Calculated properties

## full-Heusler LiRh2Si
SCAN results
volume: 11.6 Å³/atom

## AlNTi2 (space group P63/mmc), -2% uniaxial deformation along [1-100]
HISS results
volume: 12.6 Å³/atom

## Sc2RuNi (space group P4/mmm), at 20 GPa
PBEsol results
volume: 13.9 Å³/atom

## AlSeH (space group P1)
BEEF-vdW results
volume: 23.3 Å³/atom

## Au2Ba2CoO2Se2 (space group I4/mmm)
PBEsol results
volume: 18.8 Å³/atom

## N6Nb3Ti2Zr (space group P4/mmm)
r2SCAN results
volume: 10.6 Å³/atom

## Au2CrO2 (space group P-3m1), (0001) plane strained biaxially by +1%
MS-PBEl results
volume: 13.3 Å³/atom

## TiSiO4 (space group P63mc)
HSE06 results
volume: 20.3 Å³/atom

## CaAg2 (space group Imma), +3% biaxial strain in the (010) plane
BEEF-vdW results
volume: 25.6 Å³/atom
expt.: unstrained CaAg2 (Imma): volume 23.05 Å³/atom (diffraction)

## MoO5Sr2 (space group C2), under 6 GPa pressure
LDA results
volume: 14.8 Å³/atom

## SZn (space group R3m)
r2SCAN results
volume: 19.6 Å³/atom
expt.: SZn (P63mc): volume 19.81 Å³/atom (diffraction)

## Rb2KInI3Br (space group Pm)
HSE06 results
volume: 46.2 Å³/atom

## CuNi2W (space group P4/mmm)
MACE-MPA-0 (machine-learned potential) results
volume: 12.6 Å³/atom

## Ba3N2S2Sr2 (space group Cm)
PBEsol results
volume: 27.3 Å³/atom

## SrCaPb2TeSe3 (space group Pm)
HSE06 results
volume: 30.7 Å³/atom

## La3SnO (space group Pm-3m)
LDA results
volume: 24.8 Å³/atom

## In4AsPBi2 (space group I-4), -0.75% biaxial strain in the (001) plane
PBEsol results
volume: 31.6 Å³/atom

## tetragonal IrTi
PET-OMAD-S (machine-learned potential) results
volume: 14.6 Å³/atom
expt.: volume 15.21 Å³/atom (diffraction)

## Na2ThSb2 (space group P-3m1)
PET-OMat-S (machine-learned potential) results
volume: 32.1 Å³/atom

## Cd5Cu (space group P4/mmm)
PET-MAD-S 1.6 (machine-learned potential) results
volume: 19.4 Å³/atom

## B2 AlCo, (111) plane strained biaxially by +2%
MS-PBEl results
volume: 11.7 Å³/atom

## cristobalite-type NOP (space group I212121), -1.6% uniaxial deformation along [100]
r2SCAN+D4 results
volume: 12.0 Å³/atom

## K2Na2OSe (space group P4mm), (100) plane strained biaxially by +0.8%
PBEsol results
volume: 22.5 Å³/atom

## InPtZnZr (space group Imm2)
HSE06 results
volume: 17.9 Å³/atom

## B2HgN8Si8 (space group P-3m1)
r2SCAN+D3(BJ)-ATM results
volume: 18.8 Å³/atom

## Pt2ScSn (space group P4/mmm)
PET-OMat-S (machine-learned potential) results
volume: 18.3 Å³/atom
expt.: Pt2ScSn (Fm-3m): volume 17.28 Å³/atom (diffraction)

## L12-ordered CoNi3
SevenNet-0 (machine-learned potential) results
volume: 10.9 Å³/atom

## Al3B2As5 (space group R3m)
r2SCANh results
volume: 19.1 Å³/atom

## Bi4Li6LuY (space group C2/m)
PBEsol results
volume: 21.7 Å³/atom

## As4Cd2SiSn (space group I-42m), +1.2% uniaxial deformation along [100]
PBEsol results
volume: 25.8 Å³/atom

## SnGe3Si6 (space group Imm2), -3% biaxial strain in the (100) plane
r2SCAN results
volume: 21.2 Å³/atom

## CdHg2ZnTe4 (space group P-4m2), -1% biaxial strain in the (110) plane
GAM results
volume: 36.9 Å³/atom